DFT results

We ran r2SCAN on CaZrBi2 (R-3m, rhombohedral) (uniaxial strain ∥ [1-100]: +1.2%) and found that its unit cell dimension c is 22.30 angstrom, its calculated density is 7.559 g/cm3, its avg. NN distance rNN is 3.068 angstrom, its min. Bi–1NN distance is 3.021 angstrom, its largest Bi–ligand distance in the first coordination shell is 3.214 angstrom and its mean strain normal to the load axis is -0.369 %. When LuSb2O4Cl (P4/mmm, tetragonal) (under biaxial strain of +0.8% in the (100) plane) is calculated with r2SCAN, the unit cell dimension c is 8.825 angstrom, the calculated density is 6.937 g/cm3, the avg. NN distance rNN is 2.316 angstrom, the min. Sb–1NN distance is 2.145 angstrom, the largest Sb–ligand distance in the first coordination shell is 2.159 angstrom and the strain perpendicular to the (100) plane is -0.593 %. We ran HSE06 on Ga5PAsSb3 (Imm2, orthorhombic) (pressurized to 1 GPa) (remark: doubtful: two programs disagree under PBEsol) and found that its unit cell dimension c is 29.33 angstrom. When SrZnC2O6 (R-3) (+0.75% biaxial strain in the (10-10) plane) is calculated with r2SCAN, the unit cell dimension c is 16.76 angstrom, the calculated density is 3.891 g/cm3, the avg. NN distance rNN is 1.491 angstrom, the min. Sr–1NN distance is 2.537 angstrom, the largest Sr–ligand distance in the first coordination shell is 2.547 angstrom and the strain perpendicular to the (10-10) plane is -0.699 %. We ran r2SCAN on BaAl2B2O7 (R32, rhombohedral) (remark: doubtful) and found that its unit cell dimension c is 21.99 angstrom. In experiments on it, a = 5.001, c = 24.378 Å. We ran r2SCAN on Co2NbSi2 (I4/mmm, tetragonal) (under biaxial strain of +0.8% in the (100) plane) and found that its unit cell dimension c is 9.781 angstrom, its calculated density is 6.986 g/cm3, its avg. NN distance rNN is 2.324 angstrom, its min. Si–1NN distance is 2.204 angstrom, its largest Si–ligand distance in the first coordination shell is 2.333 angstrom and its strain perpendicular to the (100) plane is -0.637 %. We ran r2SCAN on MgCdSe2 (P-4m2, tetragonal) (under biaxial strain of +0.75% in the (100) plane) and found that its unit cell dimension c is 12.13 angstrom, its calculated density is 4.406 g/cm3, its avg. NN distance rNN is 2.611 angstrom, its min. Mg–1NN distance is 2.581 angstrom, its largest Mg–ligand distance in the first coordination shell is 2.595 angstrom and its strain perpendicular to the (100) plane is -0.699 %. We ran r2SCAN on MgWRh2 (P4/mmm, tetragonal) (under biaxial strain of +3% in the (100) plane) and found that its unit cell dimension c is 7.363 angstrom, its calculated density is 11.17 g/cm3, its avg. NN distance rNN is 2.725 angstrom, its min. W–1NN distance is 2.697 angstrom, its largest W–ligand distance in the first coordination shell is 2.960 angstrom and its strain perpendicular to the (100) plane is -1.769 %.